Calculated properties

When monoclinic intermetallic Cu7In3 (C2) (-2% uniaxial strain along [010]) is calculated with DFT-PBE, the unit-cell edge length a is 9.408 Å, the unit-cell edge length b is 4.703 Å, the c lattice constant is 7.349 Å, the theoretical density is 8.783 g/cm^3, the average nearest-neighbor distance ⟨dNN⟩ is 2.644 Å and the distance from indium to the closest atom in its first coordination shell is 2.661 Å.

When MoVS3Se (P3m1) (+1.5% uniaxial strain along [1-100], other dimensions held) is calculated with PBE+D3(BJ), the density of states within about 0.2 eV of the Fermi energy is 0.231 states/eV per atom, the spin polarization near the Fermi level is -36.48 %, the largest local magnetic moment (spin contribution) is 0.746 μ_B, the E_strain is 2.118 meV atom⁻¹ and the longitudinal stress in uniaxial tension (+) or compression (−) is 2.783 GPa.

When rock-salt neodymium monosulfide is calculated with DFT (LDA), the density of states within about 0.2 eV of the Fermi energy is 2.245 states/eV per atom, the average electron speed at the Fermi level is 0.998 10⁵ m/s, the spin polarization near the Fermi level is 90.95 % and the largest local magnetic moment (spin contribution) is 3.833 μ_B.

When rhombohedral Sc2InAlN4 (scandium indium aluminum nitride) (R3m) (+1.5% biaxial strain in the (0001) plane, other dimensions held) is calculated with DFT-PBEsol, the calculated lowest direct bandgap is 1.619 eV.

When orthorhombic In2GaAlAs4 (indium gallium aluminum arsenide) (Pmm2) is calculated with PET-OMAD-S (machine-learned potential), the lowest zone-centre optic mode frequency (negative when imaginary) is 49.39 cm⁻¹.

We ran DFT-PBE on tetragonal Mg2SnSiN4 (I-4) (+1.5% biaxial strain in the (100) plane, other dimensions held) and found that its calculated lowest direct bandgap is 2.123 eV.

When rock-salt nickel oxide is calculated with DFT (LDA) (remark: doubtful), the elastic stiffness c44 is 38.77 GPa, the VRH Poisson's ratio is 0.404, the longitudinal sound velocity vl (polycrystalline) is 6.724 km s⁻¹, the shear sound speed (polycrystalline) is 2.705 km s⁻¹ and the elastic-constant Debye temperature TD is 450.6 K. Experiment gives NiO (Fm-3m) a C44 of 110 GPa (298 K, experiment quoted from du Plessis et al. 1971), a Poisson's ratio of 0.28 (single crystal, 298 K), a longitudinal speed of sound of 6.6 km/s (293 K), a transverse speed of sound of 3.68 km/s (293 K) and a Debye temperature of 578 K (NaCl structure, from elastic constants, from measured elastic constants).

We ran DFT-PBE on tetragonal ZnSn3O4 (zinc tin oxide) (P4mm) (remark: doubtful: it includes the strain energy of another functional's geometry) and found that its enthalpy of formation is -1.11 eV/atom.

When TaSbO5 (P2/m) (+1.2% biaxial strain in the (001) plane) is calculated with DFT-PBEsol, the V/N is 12.5 A^3/atom.

We ran GW (G0W0@PBE) on tetragonal lead titanate (+3% biaxial strain in the (001) plane, other dimensions held) and found that its calculated lowest direct bandgap is 3.704 eV.

We ran DFT (LDA) on hexagonal Ga2NP (P-6m2) and found that its density of states within about 0.2 eV of the Fermi energy is 0.059 states/eV per atom.

We ran DFT-HSE06 on trigonal InAl2P2As (P3m1) and found that its calculated VBM–CBM gap is 2.04 eV.

We ran DFT-r2SCAN on tetragonal CaMgF4 (calcium magnesium fluoride) (P4/mmm) and found that its V/N is 11.7 A^3/atom.

When cubic Ag3Sb (silver antimonide) (Pm-3m) is calculated with PET-MAD-S 1.6 (machine-learned potential), the bulk modulus B is 100 GPa.

We ran PET-OMat-S (machine-learned potential) on monoclinic Al3Ga2N3As2 (Cm) and found that its enthalpy of formation is -0.54 eV/atom.

When orthorhombic PbHgSeTe (Pmm2) is calculated with DFT-PBE (remark: without LO-TO splitting), the highest Γ-point phonon frequency is 127 cm⁻¹.